First-principles data

Si2CGe (space group Cm), (010) surface, 8.6 Å film by GGA-PBE → specific surface energy 0.9 J/m²
Ge2SeS (space group Pm) by GW (G₀W₀@PBE) → calculated electronic band gap 0.3 eV [lab value: Ge2SeS (alloy, Pnma): band gap = 1.28 eV (optical absorption)]
Bi1 Sb1 Se1 Te2 (space group P21/m, monoclinic), 2D form, 3 layers by PBEsol+D3(BJ) → conduction band minimum below the vacuum level 4.6 eV
MnSe (manganese selenide) (space group C2/m, monoclinic), point defect I_Se, under +2% of biaxial strain in the (11-20) plane, 1 in 18 by AM05 (remark: doubtful: it includes the strain energy of another functional's geometry) → energy of substitution 1.0 eV
Ge1 N8 Si3 Sn2 (space group Pm, monoclinic) by HSEsol → calculated maximum bandgap in the neighbourhood of the Fermi energy 3.249 eV, calculated energy gap between occupied and unoccupied states 3.249 eV
Al4 Cu1 Ru1(100) surface (space group P4/nmm, tetragonal), 6.2 Å film by r2SCAN+SOC → density of electronic states g(E) within roughly 0.2 eV on either side of the Fermi level 0.501 states/eV per atom
Fe2 Mn1 Ni3(110) surface (space group Pmmm, orthorhombic), 4.0 Å film by GGA-PBEsol → magnetization M 1.9 μB per atom
hexagonal zinc telluride(10-10) surface (space group P63mc, hexagonal), 15.1 Å film by PBE0@PBE → conduction band minimum below the vacuum level 3.1 eV [lab value: ZnTe (F-43m): electron affinity = 3.5 eV (300 K)]
Mo3 Ta1 Ti2(010) surface (space group Cmmm, orthorhombic), 4.6 Å film by WC (remark: doubtful: it includes the strain energy of another functional's geometry) → specific surface energy 2.7 J/m²
Sb2S3 (antimony trisulfide), 2D form by r2SCAN meta-GGA → conduction band minimum below the vacuum level 4.3 eV
Ga1 P1 Ru2(100) surface (space group P21, monoclinic), 9.5 Å film by GGA-PBE → mean NN distance 2.341 Å, separation of the film's two opposite outermost atomic planes 8.732 Å, minimum atomic pair distance r_min 2.249 Å
Cd1 Mg1 O6 Zn4 (space group Cm, monoclinic), neutral point defect O_i, 24-atom cell by GGA-PBEsol → maximum host-atom displacement Δr_max 0.845 Å
Ag1 Cu1 O4(110) surface (space group Imma, orthorhombic), 8.1 Å film by GGA-PBEsol → density of electronic states g(E) within roughly 0.2 eV on either side of the Fermi level 0.896 states/eV per atom
Mo6C5 (space group C2/m), (110) surface, 4.4 Å film by GGA-PBE → mean NN distance 2.026 Å, separation of the film's two opposite outermost atomic planes 3.176 Å, minimum atomic pair distance r_min 1.969 Å
BaSrRuSnO6 (space group I-4) by MACE-MPA-0 (machine-learned potential) → heat of formation -2.1 eV per atom
Sb2 Se2 Te1, 2D form by GGA-PBEsol (remark: doubtful: the cell and its end members may not have kept one structure) → ΔE_mix vs. isostructural 2D Sb2Se3 and 2D Sb2Te3 2.629 meV atom⁻¹
Al1 In4 P4 Sb1(010) surface (space group Cm, monoclinic), 4.2 Å film by MACE-MPA-0 (machine-learned potential) → specific surface energy 0.5 J/m²
Hf2 S5 Se1 Zr1 (space group Cm, monoclinic), 2D form, 2 layers by HSE06@PBE → conduction band minimum below the vacuum level 4.8 eV
Ag1 Cu1 O2(010) surface (space group C2/m, monoclinic), 4.2 Å film by GGA-PBE → WF 5.2 eV
Si5 Sn1 (space group P21/m, monoclinic) by GFN1-xTB (tight binding) → volume 23 Å³ per atom
B2 Fe1 Ni1(010) surface (space group Pmn21, orthorhombic), 15.6 Å film by PET-OMAD-S (machine-learned potential) → specific surface energy 2.7 J/m²
Nb1 Se4 W1 (space group Cm, monoclinic), 2D form, 3 layers by PBE+D3(BJ) → mean NN distance 2.546 Å, height difference Δz between the highest and lowest atoms 15.96 Å, mean interlayer distance 6.249 Å
Br1 C2 I1 Y2, 2D form by r2SCAN meta-GGA → density of electronic states g(E) within roughly 0.4 eV on either side of the Fermi level 0.236 states/eV per atom
Cd1 Hg2 Ni6 Pb3 (space group P-6m2, hexagonal) by GGA-PBE → density ρ 11.19 g/cm³, mean NN distance 2.671 Å, unit-cell edge length a 5.313 Å, unit-cell parameter c 9.031 Å, mean interatomic distance between cadmium and its 9 nearest neighbouring atoms 2.838 Å, mean interatomic distance between mercury and its 9 nearest neighbouring atoms 2.842 Å
Hf3 Se6 Te2 Zr1 (space group Pm, monoclinic), neutral point defect Va_Se (site 5 of 6), 24-atom cell, from the pure elements by r2SCAN meta-GGA (remark: doubtful: it includes the strain energy of another functional's geometry) → E_f 3.9 eV
Ga2AlN3 (space group Imm2), (010) surface, 14.3 Å film by GGA-PBE → VBM depth below vacuum 5.8 eV
Al1 Cd1 In2 Ni4 Zr2 (space group Amm2, orthorhombic) by MACE-MPA-0 (machine-learned potential) → bulk elastic modulus 105 GPa
Ge (germanium), (001) face, 8.5 Å film, hydrogen-capped by r2SCAN meta-GGA → film thickness t between the outermost non-hydrogen atom centers 6.982 Å, shortest distance between non-H atoms 2.433 Å
rutile-type zirconia by r2SCAN meta-GGA → unit-cell edge length a 4.870 Å, unit-cell parameter c 3.260 Å, density ρ 5.293 g/cm³, mean NN distance 2.106 Å, minimum atomic pair distance r_min 2.106 Å [lab value: ZrO2 (phase not stated): density = 6.1 g/cm³ (structural zirconia ceramic)]
N2 Ta1 W1(11-20) surface (space group P3m1, trigonal), 7.7 Å film by GGA-PBEsol (remark: doubtful: it includes the strain energy of another functional's geometry) → specific surface energy 1.6 J/m²
Mg1 O4 Sn3 (space group Pmm2, orthorhombic), 2D form, 2 layers by PBE+D3(BJ) (remark: doubtful) → conduction band minimum below the vacuum level 3.6 eV
Co1 Ni2 Si6 (space group P-3m1, trigonal), neutral point defect Va_Si (next to 4 Ni), 36-atom cell by GGA-PBE → mean outward displacement of first-shell atoms from the defect site 0.034 Å, maximum host-atom displacement Δr_max 0.056 Å